Cs3RbAu2P2 (cesium rubidium gold phosphide) (Pm) was studied in DFT (r2SCAN) (remark: without LO-TO splitting), where its ω_max(Γ) equals 295 cm-1. CaZn2SeO6 (R-3) (on the lattice of CaZn2TeO6) was studied in DFT (r2SCAN), where its min. optical phonon freq. at Γ (imag. as negative) equals 28.01 cm-1, its orientationally averaged electronic relative permittivity ε_r,∞ equals 3.879, its directionally averaged long-wavelength refractive index equals 1.970 and its refractive index difference n_e − n_o equals -0.179. MgS2 (magnesium sulfide) (Pa-3) (-1% biaxial strain in the (001) plane) was studied in evGW@r2SCAN, where its computed bandgap energy equals 4.70 eV. intermetallic WPt5 (R32) was studied in DFT-PBEsol, where its elastic stiffness c33 equals 472.3 GPa, its elastic stiffness c44 equals 74.11 GPa, its orientationally averaged unscreened plasma frequency equals 3.393 eV, its free-carrier plasma energy in the ab plane equals 3.498 eV, its bare c-axis plasma frequency ω_p,c equals 3.171 eV and its (ρλ)_avg over directions equals 12.73 10⁻¹⁶ Ω m². Within DFT (r2SCAN), RbNa2TaSe4 (rubidium sodium tantalum selenide) (I-42m) (at 8 GPa) is found to have a V/N of 25.0 A^3/atom. In the lab, KScS2 (R-3m) shows a volume of 22.76 Å³/atom (292 K, diffraction). KScS2 (potassium scandium sulfide) (R-3m) was studied in MS1, where its V/N equals 23.5 A^3/atom. intermetallic InZr3 (I4/mmm) was studied in DFT (LDA), where its computed bandgap energy equals 0.00 eV. Within DFT-PBEsol, In2Al2P3As (R3m) (remark: doubtful) is found to have an orientationally averaged electronic relative permittivity ε_r,∞ of 10.09 and a directionally averaged long-wavelength refractive index of 3.177. Within DFT (r2SCAN), Pd2Co5NiGe4 (Fmm2) is found to have a net magnetization of 0.43 μB/atom. Within hybrid DFT (HSE06), In4AlNSb4 (R3m) is found to have a computed bandgap energy of 0.00 eV. KSbS2 (C2/c) was studied in DFT (r2SCAN), where its minimum first-shell distance around S equals 2.438 Å and its maximum first-shell bond length around sulfur equals 2.773 Å. Within DFT (r2SCAN), ZnScAsSe (R3m) is found to have an orientationally averaged effective hole mass (harmonic average) of 1.598 m_e. Within vdW-DF-cx, intermetallic LaPtCuGa (R3m) is found to have a V/N of 19.9 A^3/atom. Ca2IrSi (Amm2) was studied in LDA+SOC, where its D(E) averaged from about 0.2 eV below to about 0.2 eV above E_F equals 0.526 states/eV per atom and its mean carrier speed at the Fermi energy equals 3.676 10⁵ m/s. K3VO4 (I-42m) (-2% biaxial strain in the (001) plane) was studied in LC-ωPBE, where its computed bandgap energy equals 10.64 eV. La3In2Si (lanthanum indium silicide) (P-3m1) was studied in DFT (LDA), where its D(E) averaged from about 0.2 eV below to about 0.2 eV above E_F equals 0.505 states/eV per atom. In experiments on KCO3 (P21/c), the volume is 15.44 Å³/atom (diffraction). Within TM, potassium peroxydicarbonate (R-3c) is found to have a V/N of 17.0 A^3/atom. Within hybrid DFT (HSE06), RbZnScBr6 (rubidium zinc scandium bromide) (P312) is found to have a computed bandgap energy of 4.24 eV. RbLi2YCl6 (rubidium lithium yttrium chloride) (R-3) (+3.6% shear strain between [0001] and [1-100]) was studied in hybrid DFT (HSE06) (remark: without LO-TO splitting), where its ω_max(Γ) equals 315 cm-1. Within DFT-PBEsol, intermetallic VAu3Cu2 (P4/mmm) (remark: not the ground state; doubtful) is found to have a computed bandgap energy of 0.00 eV. Within DFT-PBEsol, Cd4SeTe3 (Cmmm) is found to have a computed bandgap energy of 0.00 eV. Within AM05, beta-platinum dioxide (Pnnm) (-3% uniaxial strain along [001]) is found to have a total energy per atom referenced to zero strain of 10.64 meV/atom and a σ_uniaxial (tensile > 0) of -10.18 GPa. When Ga0.75Al0.25N (alloy, P63mc) is measured, the band gap is 3.95 eV (film, 106 nm, 300 K, spectroscopic ellipsometry). ordered Ga0.75Al0.25N (R3m) was studied in PBE0, where its computed minimum direct band gap equals 4.159 eV. Al2GeTe (I-42d) was studied in PET-MAD-S 1.6 (machine-learned potential), where its K_0 equals 57 GPa.